First-principles data

PBEsol gives rock-salt NbN a volume of 10 Å³ per atom. As measured, it has a volume of 10.50 Å³/atom (diffraction).
LDA predicts that AlTaO₄ (#30) has a computed smallest direct gap of 3.801 eV.
EAM (force field) gives L10 NiFe (#123) a volume of 11 Å³ per atom. Measurements on NiFe (P4/mmm) find a volume of 11.49 Å³/atom (diffraction).
LDA gives Ca₂TiSnO₆ (#123) a lowest optical phonon at the zone centre (negative if imaginary) of -229.6 cm⁻¹.